Simulation summary

Calculations on hexagonal Sm2O3 [P-3m1] with DFT (PBEsol) yield a volume of 14.0 Å³/atom. Experimentally, Sm2O3 (C2/m) has a volume of 14.97 Å³/atom (diffraction).
Calculations on Nb2GeSn [P-6m2] with DFT (PBE) yield a lowest optical phonon at the zone centre (negative if imaginary) of 91.26 cm⁻¹.